Simulation summary

r2SCAN+U+rVV10 gives orthorhombic Ti2SnO4 (Imm2, orthorhombic) an average volume per atom of 13 Å^3/atom.
DFT-r2SCAN gives monoclinic La2Sc3Ni5 (P2_1/m, monoclinic) (ISPIN = 1) an average volume per atom of 18 Å^3/atom.
DFT-r2SCAN predicts that triclinic Ta2MoN5 (P-1, triclinic) has an average volume per atom of 12 Å^3/atom.
DFT-r2SCAN predicts that orthorhombic FeSi3 (Imma, orthorhombic) has an average volume per atom of 13 Å^3/atom.
DFT-r2SCAN predicts that monoclinic ScGaHfO5 (C2/c, monoclinic) has an average volume per atom of 12 Å^3/atom.
DFT-r2SCAN predicts that rock-salt CdS (Fm-3m) has an average volume per atom of 20 Å^3/atom. Experiment gives CdS (F-43m) a volume of 24.81 Å³/atom (diffraction).
r2SCAN+U+rVV10 predicts that orthorhombic Sn3VO5 (Pmmn, orthorhombic) has an average volume per atom of 15 Å^3/atom.
r2SCAN+rVV10 predicts that ZnRh2SnO6 (Cm) has an average volume per atom of 11 Å^3/atom.
DFT-r2SCAN gives monoclinic Ga2TiO2 (P2/c, monoclinic) an average volume per atom of 14 Å^3/atom.
DFT-PBEsol predicts that FePd2 (Pnma) has an average volume per atom of 14 Å^3/atom.
r2SCAN+rVV10 predicts that hexagonal Pb2F3 (P6_3/mmc, hexagonal) has an average volume per atom of 20 Å^3/atom.
r2SCAN+rVV10 predicts that YMg2O2(PO4) (P212121) has an average volume per atom of 11 Å^3/atom.